When zinc-blende SiGe [#216] (+1.2% equibiaxial strain in (110)) is calculated with PBE+rVV10L, the total energy per atom referenced to zero strain is 3.381 meV atom⁻¹ and the ⟨σ_∥⟩ (tension positive) is 2.050 GPa.
We ran revPBE+D3(BJ) on Cs2FBr [#166] and found that its calculated minimum direct band gap is 4.597 eV.
We ran LDA on VPt2Se4Te2 [#164] (at 6 GPa) and found that its DOS near E_F (about ±0.2 eV) is 0.462 states/eV per atom, its spin polarization ratio near the Fermi energy is 67.96 % and its highest spin moment of any atom is 1.494 μ_B.
When WVN2 [#123] is calculated with PBE (remark: doubtful; without LO-TO splitting), the highest phonon wavenumber at q = 0 (without LO–TO splitting) is 472 cm⁻¹.
We ran PBE on Zr2NS [#123] and found that its unit-cell edge length a is 3.489 Å, its unit-cell edge length c is 4.942 Å, its density ρ is 6.308 g/cm3 and its mean NN distance is 2.467 Å.
When HfTiS4 [#164] (+1% equibiaxial strain in (0001)) is calculated with PET-OMat-S+D3(BJ) (machine-learned potential) (remark: without LO-TO splitting), the highest phonon wavenumber at q = 0 (without LO–TO splitting) is 348 cm⁻¹.
When ZnZrN2 [Ima2] (on the lattice of SnZrN2) is calculated with PBEsol (remark: doubtful), the orientationally averaged effective hole mass (harmonic average) is 0.866 m_0.
When GeSn3O8 [#47] is calculated with PW91, the calculated band gap is 0.00 eV.
We ran PBE on ScGaAlN3 [I4mm] (-3% biaxial strain in the (001) plane) and found that its orientationally averaged effective hole mass (harmonic average) is 0.321 m_0.
When In2Ga3AlP6 [#156] is calculated with PBE0, the calculated band gap is 2.25 eV.
Experiment gives unstrained AgAl (R-3m) a volume of 17.18 Å³/atom (diffraction). We ran PBEsol on AgAl [P-6m2] (+1.6% uniaxial strain along [0001]) and found that its mean atomic volume is 16.4 A^3/atom.
We ran PBEsol on an isolated sheet of NbWTe4 and found that its workfunction is 5.00 eV.
When Y4P2Te3 [#187] is calculated with MACE-MPA-0 (machine-learned potential) (remark: without LO-TO splitting), the highest phonon wavenumber at q = 0 (without LO–TO splitting) is 209 cm⁻¹.
When Fe2CoNi [P4/mmm] (-0.5% biaxial strain in the (001) plane) is calculated with MEAM (force field), the total energy per atom referenced to zero strain is 0.182 meV atom⁻¹ and the ⟨σ_∥⟩ (tension positive) is -0.496 GPa.
When InGaN2 [#8] (uniaxial strain ∥ [100]: +3%) is calculated with PBE, the total energy per atom referenced to zero strain is 7.076 meV atom⁻¹ and the uniaxial stress σ (positive in tension) is 5.547 GPa.
When CuO [#131] (+1% equibiaxial strain in (001)) is calculated with PBE+D3(BJ), the DOS near E_F (about ±0.2 eV) is 0.560 states/eV per atom and the average v_F is 2.939 10⁵ m/s.